DFT results

PET-OMat-S (machine-learned potential) gives trigonal AcLi$_2$NaP$_2$ (space group P$\bar{3}$m1) a Voigt–Reuss–Hill shear modulus of 39.84 GPa, a Young's modulus E in the Hill approximation of 93.69 GPa, an elastic constant C$_{11}$ of 105.9 GPa, an elastic constant C$_{12}$ of 23.75 GPa, an elastic constant C$_{13}$ of 23.02 GPa and an elastic constant C$_{33}$ of 84.62 GPa.
MACE-MPA-0 (machine-learned potential) gives tetragonal MgSe$_5$Sr$_4$ (space group I4/mmm) an elastic constant C$_{44}$ of 23.75 GPa, a polycrystalline Poisson's ratio ν (Hill average) of 0.236, a speed of sound (longitudinal, polycrystalline) of 4.408 km s⁻¹, a transverse acoustic velocity v$_T$ in polycrystalline form of 2.591 km s⁻¹ and a Debye temperature Θ$_D$ from the average sound velocity of 276.7 K.
PET-OMat-S (machine-learned potential) gives Ti3FeO6 (space group Cmc21) a lowest Γ-point phonon frequency excluding acoustic modes (imaginary reported as negative) of 77.02 cm^-1.
SCAN+rVV10 gives trigonal Co$_5$Ge (space group P$\bar{3}$m1) a magnetization M of 1.4 μ_B/atom.
PET-OMat-S (machine-learned potential) predicts that tetragonal Al$_2$Fe$_3$Ti (space group P4/mmm) has an elastic constant C$_{44}$ of 97.32 GPa, a polycrystalline Poisson's ratio ν (Hill average) of 0.273, a speed of sound (longitudinal, polycrystalline) of 6.730 km s⁻¹, a transverse acoustic velocity v$_T$ in polycrystalline form of 3.759 km s⁻¹ and a Debye temperature Θ$_D$ from the average sound velocity of 540.0 K.
DFT (PBEsol) gives trigonal C$_2$Ge$_3$Zn (space group P3m1) a volume per atom of 15 A^3/atom.
MS1 gives rhombohedral AlGaInScSe$_6$ (space group R3) a directionally averaged hole effective mass (harmonic mean) of 0.487 m0.
DFT (PBEsol) predicts that hexagonal AlCo$_3$U$_2$ (space group P6$_3$/mmc) has a formation energy from the elements of -0.3 eV/atom.
In experiments on GeO4Zn2 (R-3) at ambient pressure, the volume is 13.41 Å³/atom (diffraction). DFT (PBEsol) predicts that tetragonal GeO$_4$Zn$_2$ (space group I$\bar{4}$2d) (pressure: 2.5 GPa) has a volume per atom of 12 A^3/atom.
HSE06 hybrid DFT predicts that tetragonal La$_2$O$_2$Y (space group I4/mmm) has a volume per atom of 29 A^3/atom.
PET-OMAD-S (machine-learned potential) predicts that rhombohedral CaF$_6$Ni (space group R$\bar{3}$) has a volume per atom of 13 A^3/atom.
HSE06 hybrid DFT gives Ti3Cr2N4 (space group C2/m) (at 4 GPa) a computed band gap of 0.0 eV.
r2SCAN-L predicts that trigonal ordered Hg$_{0.125}$Cd$_{0.875}$S$_{0.75}$Se$_{0.25}$ (space group P3m1) has a conduction-band effective mass of 0.11 m0.
DFT-LDA gives orthorhombic PbV$_5$ (space group Cmmm) a volume per atom of 14 A^3/atom.
HSE06 hybrid DFT predicts that C40 Si$_2$Ti ((10$\bar{1}$0)-plane biaxial strain: +2%, cell clamped out of plane) has a mean density of states in a window of roughly ±0.2 eV centred on E$_F$ of 0.317 states/eV per atom, a total energy per atom referenced to zero strain of 14.28 meV per atom and a mean in-plane stress σ$_∥$ (positive = tensile) of 7.924 GPa.
DFT (PBEsol) predicts that tetragonal B$_7$N$_5$P$_2$ (space group I$\bar{4}$m2) has a volume per atom of 7 A^3/atom.